Ba2Mn(OH)6 (P21/c): calculated and measured properties

### Volume
| source | value | notes |
|---|---|---|
| the RPA on the volume (on r2SCAN's orbitals) | 10.99 Å³/atom | calculated |
| r2SCAN+U | 10.98 Å³/atom | calculated |
| lab | 11.10 Å³/atom | 298 K, diffraction |